Benchmark for C22H16N2O2 (P-1)

Volume
- calculated, r2SCAN+rVV10: 8.72 Å³/atom
- experiment: 9.08 Å³/atom (123 K, diffraction)